Computed values

## MgCr2O4 (I41/amd)
r2SCAN results
volume per atom: 10.3 Å³ per atom
measured: volume 10.31 Å³/atom (diffraction)